Calculated properties

LDA predicts that MoCu3 (Fm-3m, cubic) has an average DOS within approximately ±0.2 eV of the Fermi level of 0.769 states/eV per atom and a Fermi velocity averaged over the Fermi surface of 2.591 10⁵ m/s. HSE06 gives NiTa7 (P4/mmm, tetragonal) an average DOS within approximately ±0.2 eV of the Fermi level of 0.592 states/eV per atom. HSE06+D3(BJ) gives ordered InSbS1.5Se1.5 (R3m, rhombohedral) (+1% biaxial strain in the (0001) plane) a calculated E_g of 1.23 eV. rSCAN predicts that B2 iron monosilicide has a formation energy of -0.21 eV per atom. When FeSi (FeSi type, P213) is measured, the formation enthalpy is -19.2 kcal/mol, or -0.416 eV/atom. r2SCAN+D4 predicts that KNa2Ag3SbP (R3m, rhombohedral) has a direction-averaged hole mass m_h (harmonic mean) of 0.298 m_e. HSE06 predicts that InAl3N3Sb (Pm, monoclinic) (remark: doubtful: it includes the strain energy of another functional's geometry) has a formation energy of -0.52 eV per atom. HSE06+BSE gives monoclinic aluminium niobate (-1% biaxial strain in the (001) plane) an E_B of the lowest-lying direct exciton of 1.009 eV, an optical gap (lowest bright exciton) of 4.466 eV and an index of refraction n at a wavelength of 589 nm accounting for electron-hole attraction of 2.078. PBEsol predicts that Nb2VRh (P4/mmm) has an elastic constant C13 of 169.0 GPa, an elastic constant C33 of 319.7 GPa, an elastic constant C44 of 46.01 GPa, a ν_H of 0.393, a longitudinal wave velocity of the polycrystalline aggregate of 5.567 km s⁻¹ and a S-wave velocity of the polycrystalline material of 2.336 km s⁻¹. WC predicts that BaPbSO6 (P312) has a volume of 14.8 A^3/atom. PET-OMat-S (machine-learned potential) predicts that La2GaSi2 (P4/mbm) has an elastic constant C44 of 58.76 GPa, a ν_H of 0.244, a longitudinal wave velocity of the polycrystalline aggregate of 4.285 km s⁻¹, a S-wave velocity of the polycrystalline material of 2.494 km s⁻¹ and an elastic-constant Debye temperature T_D of 284.6 K. HSE06 gives Hf2ZrRh (P4/mmm, tetragonal) a frequency of the lowest Γ-point optical mode (negative values denote imaginary frequencies) of 79.71 1/cm. rev-vdW-DF2 gives Sr6Cu2AuBi3 (Immm, orthorhombic) (on the lattice of Ca6Cu2AuBi3) a calculated E_g of 0.00 eV. MS2 gives TaPd2 (Immm, orthorhombic) (+1.2% biaxial strain in the (001) plane) a Fermi velocity averaged over the Fermi surface of 5.037 10⁵ m/s. r2SCAN predicts that fluorite-type AuIn2 has a volume of 23.6 A^3/atom. Experimentally, it has a volume of 22.91 Å³/atom (diffraction). PBEsol predicts that K2NaLiSe2 (P-4m2) has a volume of 26.3 A^3/atom. revTPSS predicts that TiMo3 (Fm-3m) has an average DOS within approximately ±0.2 eV of the Fermi level of 0.803 states/eV per atom and a Fermi velocity averaged over the Fermi surface of 5.564 10⁵ m/s. mBEEF predicts that KNaNb2O6 (R3m) (remark: doubtful: the cell and its end members may not have kept one structure) has a ΔE_mix vs. R3m KNbO3 and R3m NaNbO3 of 5.736 meV/atom. rMGGAC gives HfNbN2 (P-6m2) (3 + 3 superlattice) an average DOS within approximately ±0.4 eV of the Fermi level of 0.284 states/eV per atom. PBEsol gives KNaCdSiS2Se2 (P1, triclinic) a formation energy of -0.85 eV per atom. PET-OMAD-S (machine-learned potential) gives Pb6S5 (C2/m, monoclinic) (+2% biaxial strain in the (001) plane) a frequency of the lowest Γ-point optical mode (negative values denote imaginary frequencies) of 27.27 1/cm. r2SCAN predicts that wurtzite AlP (P63mc) (+2% biaxial strain in the (0001) plane, other dimensions held) has an energy relative to the unstrained structure of 11.13 meV/atom and an average in-plane stress (σ_xx + σ_yy)/2 (tensile > 0) of 4.184 GPa. r2SCAN+D4 gives ordered Ba0.2Sr0.8O (C2/m, monoclinic) (remark: doubtful: it includes the strain energy of another functional's geometry) a formation energy of -2.96 eV per atom. HSE06 predicts that CdHgS2 (Pmc21) has a calculated E_g of 1.28 eV. HSE06 predicts that MgPd2Ga (Fm-3m, cubic) has a calculated E_g of 0.00 eV.